Computed values

Calculations on Ba6NaCd2In3 (Immm) (-1% biaxial strain in the (010) plane) with HISS+SOC yield a V/N of 39.5 Å³ per atom. With rVV10, we obtain for TaMn₄Ru (#216) (ε_biax = -2% in the (111) plane) a V/N of 12.3 Å³ per atom. With SevenNet-0 (machine-learned potential), we obtain for Cu3Te2 (P4mm) a V/N of 19.8 Å³ per atom. With HSE03, we obtain for Sr₂Mg₂Au₂Si₃Ge (#5) a V/N of 20.8 Å³ per atom. Calculations on GaAl₅P₅As (#8) (P = 3 GPa) with GFN1-xTB (tight binding) yield a V/N of 20.8 Å³ per atom. Calculations on KCdAs (#129) with r2SCAN yield a V/N of 27.6 Å³ per atom. With PET-OMat-S (machine-learned potential), we obtain for GaAlN2 (I-42d) (-1.5% biaxial strain in the (001) plane) a V/N of 11.0 Å³ per atom. With SCAN+rVV10, we obtain for Sr₂SH₂ (#164) a V/N of 20.9 Å³ per atom. Calculations on SnPtO4 (P2/m) with PET-OMAD-S (machine-learned potential) yield a V/N of 11.5 Å³ per atom. Calculations on TiTaPdAl₃ (#38) with WC yield a V/N of 15.6 Å³ per atom. Calculations on Y3O4I (P4/mmm) with LDA yield a V/N of 16.9 Å³ per atom. With BEEF-vdW, we obtain for Cd₂SnSiAs₄ (#121) (+3.6% axial strain in the [100] direction) a V/N of 27.9 Å³ per atom. Calculations on VSi₂ (#63) with HSEsol yield a V/N of 12.5 Å³ per atom. Measurements on VSi2 (P6422) find a volume of 12.82 Å³/atom (diffraction). With MACE-MPA-0 (machine-learned potential), we obtain for ferroelectric LiNbO₃ (#161) a V/N of 11.2 Å³ per atom. Measurements on it find a volume of 10.62 Å³/atom (diffraction). Calculations on Cs2AgPBr6 (Fm-3m) with LAK yield a V/N of 32.9 Å³ per atom. Calculations on CaMgGa₃ (#119) with PBEsol yield a V/N of 20.3 Å³ per atom. With MACE-MPA-0 (machine-learned potential), we obtain for Mg₂AlGa₃O₈ (#166) a V/N of 10.5 Å³ per atom. With r2SCAN, we obtain for hcp Co (-1% axial strain in the [11̄00] direction) a V/N of 10.6 Å³ per atom. Experiment gives unstrained Co (P63/mmc) a volume of 11.07 Å³/atom (diffraction). With PBEsol, we obtain for BaAgP (P-6m2) a V/N of 25.2 Å³ per atom. In experiments on BaAgP (P63/mmc), the volume is 25.76 Å³/atom (diffraction). With PET-MAD-S 1.6 (machine-learned potential), we obtain for In₃Al₂Sb₂As₃ (#160) (+1% axial strain in the [11̄00] direction) a V/N of 28.8 Å³ per atom. Calculations on LaPdSi (#187) with vdW-DF-cx (remark: doubtful: it relaxed to a cell whose proportions differ from the given one's by over 8%) yield a V/N of 21.7 Å³ per atom. Calculations on SrSiAs₂ (#122) with PET-MAD-S 1.6+D3(BJ) (machine-learned potential) yield a V/N of 24.9 Å³ per atom. With PBEsol, we obtain for SnZn₃SeTe₃ (#160) a V/N of 25.7 Å³ per atom. With r2SCAN, we obtain for Ta₂Si₃C₅ (#156) (-2.25% axial strain in the [0001] direction) a V/N of 11.7 Å³ per atom. Calculations on BaCaBiF (P4/nmm) with r2SCAN yield a V/N of 30.6 Å³ per atom. With r2SCAN, we obtain for ZrPd₅ (#65) a V/N of 15.7 Å³ per atom. With PBEsol, we obtain for CaB₂C₂ (#140) a V/N of 10.3 Å³ per atom. With LDA, we obtain for WB (#11) a V/N of 10.1 Å³ per atom. In experiments on WB (I41/amd), the volume is 10.27 Å³/atom (diffraction). With OFR2, we obtain for TiO₂ (#12) a V/N of 11.6 Å³ per atom. As measured, TiO2 (P42/mnm) has a volume of 10.41 Å³/atom (diffraction). With PBEsol+U, we obtain for Sr₂BiTaO₆ (#225) a V/N of 15.3 Å³ per atom. Calculations on Mo₃In (#223) with PET-OMat-S (machine-learned potential) yield a V/N of 16.7 Å³ per atom. With PBEsol, we obtain for Ag₂Cu₃ (#166) a V/N of 14.6 Å³ per atom.